When a substitutional Gd impurity at the Ba site in tetragonal CsLi2BaBr5 (P4/mmm) (substitution level 1/4) is calculated with PBEsol (remark: doubtful), the cell spin magnetic moment is 6.951 μB and the largest single-site spin moment (m_max) is 6.677 μB.
When a substitutional In impurity at the Pb site in pyrite-type PbO2 (Pa-3) (substitution level 1/8) is calculated with N12, the substitution energy E_sub is -0.23 eV.
We ran r²SCAN on a neutral Zn vacancy (site 6 of 8) in Zn8SSe7 (R3m) (48-atom cell) and found that its mean outward NN displacement Δr around the defect is -0.119 Å and its displacement d_max of the most displaced host atom is 0.129 Å.
We ran PBEsol on the (110) surface of NbCoNiAl (F-43m) (4.2 Å film) and found that its electron work function is 4.50 eV.
We ran PBEsol on the (100) surface of AgCu9 (Cmmm) (7.3 Å film) and found that its electron work function is 4.63 eV.
When tetragonal Ca4GeTe4Se (I4) is calculated with HSE06, the theoretical density is 4.438 g/cm³, the mean NN distance is 2.941 Å, the a-axis length is 9.857 Å, the unit cell dimension c is 6.333 Å, the average bond length from Se to its 6 closest atoms is 3.071 Å and the average bond length from Te to its 6 closest atoms is 3.156 Å.
We ran HSE06 on a substitutional Sb impurity at the Bi site in hexagonal Bi2Si3O9 (P63/m) (substitution level 1/4) and found that its calculated widest band gap in the vicinity of the Fermi level is 5.328 eV and its calculated occupied-unoccupied gap is 5.328 eV.
When a free-standing 2D crystal of monoclinic AuI (C2/m) (N = 2 layers) is calculated with sX-LDA, the ionization potential (IP) is 6.04 eV.
When the (0001) surface of Ta2Co3Au2 (R-3m) (6.6 Å film) is calculated with r²SCAN, the mean NN distance is 2.512 Å, the geometric slab thickness excluding atomic radii is 5.216 Å and the shortest interatomic distance is 2.440 Å.
We ran HSE06+D3(BJ) on a free-standing 2D crystal of rhombohedral Na2ZrCl6 (R-3) (N = 4 layers) and found that its ionization potential (IP) is 8.93 eV.
We ran r²SCAN on cubic Fe5Rh3 (Im-3m) and found that its D(E) averaged from about 0.4 eV below to about 0.4 eV above EF is 0.471 states/eV per atom, its spin polarisation in the vicinity of the Fermi level is -58.36 %, its arithmetic mean of the Voigt and Reuss shear moduli is 106.4 GPa, its Young's modulus (Voigt–Reuss–Hill average) is 273.6 GPa, its second-order elastic constant C11 is 322.2 GPa and its second-order elastic constant C12 is 158.0 GPa.
When the (110) face of tetragonal Ta4Rh (I4/m) (slab thickness = 5.0 Å) is calculated with LDA, the electron work function is 3.71 eV.
When a substitutional Pt impurity at the Ir site in cubic Ta3Ir (Pm-3n) (substitution level 1/8) is calculated with HSE06, the D(E) averaged from about 0.4 eV below to about 0.4 eV above EF is 0.388 states/eV per atom.
We ran PBEsol on trigonal V4Au2CN (P-3m1) and found that its V/N is 12.0 Å³/atom.
We ran HISS+SOC on a (010)-oriented film of Ni2GaP (thickness t ≈ 8 Å (ordered-cell indices)) and found that its calculated band gap Eg is 0.00 eV.
We ran r2SCAN+rVV10 on PdSn (P63/mmc) and found that its V/N is 19.8 Å³/atom. Measurements on PdSn (Pnma) find a volume of 18.74 Å³/atom (diffraction).
We ran AM05 on a neutral Mg-on-Cd antisite defect in rhombohedral Mg2CdZnTe4 (R3m) (32-atom cell, chemical potentials of the pure elements) (remark: doubtful: it includes the strain energy of another functional's geometry) and found that its E_f is -0.79 eV.
When cubic Gd2O3 is calculated with optPBE-vdW, the largest single-site spin moment (m_max) is 6.765 μB.
When a substitutional Ag impurity at the Pt site in tetragonal CrPtPd6 (P4/mmm) (substitution level 1/4) is calculated with HSE06, the substitution energy E_sub is -0.07 eV.
We ran HSE06+D3(BJ) on trigonal Pd2Se3S (P-3m1) and found that its calculated band gap Eg is 0.00 eV.
When Ti2Si3C5 (Cm) is calculated with optB88-vdW (remark: doubtful), the harmonic average of the effective mass of holes over crystal directions is 1.879 m₀.
When monoclinic Cu4CoSi2S7 (C2) is calculated with r²SCAN (remark: not the ground state), the bulk modulus B0 is 89 GPa.
We ran rev-vdW-DF2 on HfZrPd4In2 (P-6m2) and found that its D(E) averaged from about 0.2 eV below to about 0.2 eV above EF is 0.603 states/eV per atom.
When the (001) face of monoclinic PdAu2Cu2Zn2 (C2/m) (slab thickness = 18.8 Å) is calculated with r2SCAN+SOC, the electron work function is 4.62 eV.
When a (100) film of Pt4Ni5 (about 8 Å thick ({110} on the underlying cubic axes), with Fe for the outermost Ni) is calculated with r²SCAN, the total magnetic moment per atom is 1.17 Bohr magnetons per atom.
When the (001) face of NaCl-type SrS (slab thickness = 17.9 Å) is calculated with revTPSS, the electron affinity χ is 2.02 eV.
We ran HSE06 on the (100) surface of Y2NBi (P4/nmm) (11.3 Å film) (remark: doubtful: it includes the strain energy of another functional's geometry) and found that its surface formation energy is 1.09 J m-2.
We ran PBEsol on a neutral Cr vacancy defect in tetragonal Li2CrF6 (P42/mnm) (36-atom simulation cell) (remark: doubtful: the cell, or its vacuum, may be too small for this result) and found that its mean outward NN displacement Δr around the defect is 0.359 Å.
We ran HSE06 on the (11-20) surface of Pb2CdSTe2 (P-3m1) (13.0 Å film) and found that its mean NN distance is 2.803 Å, its geometric slab thickness excluding atomic radii is 12.58 Å and its shortest interatomic distance is 2.696 Å.
When trigonal Co2NiGa3 (P-3m1) is calculated with r²SCAN (remark: doubtful), the second-order elastic constant C44 is 72.00 GPa, the Hill-averaged Poisson ratio is 0.298, the longitudinal sound velocity vl (polycrystalline) is 5.627 km s⁻¹, the polycrystalline transverse sound velocity is 3.016 km s⁻¹ and the θD from the mean sound velocity is 440.0 K.
We ran SCAN+rVV10 on a neutral Mg vacancy defect in tetragonal MgPdGa (I4mm) (27-atom simulation cell) and found that its D(E) averaged from about 0.4 eV below to about 0.4 eV above EF is 0.307 states/eV per atom.
When the (010) face of orthorhombic InAlBSb3 (Imm2) (slab thickness = 4.2 Å) is calculated with HISS (remark: doubtful: this k-mesh is coarse for a metal), the ionization potential (IP) is 4.99 eV.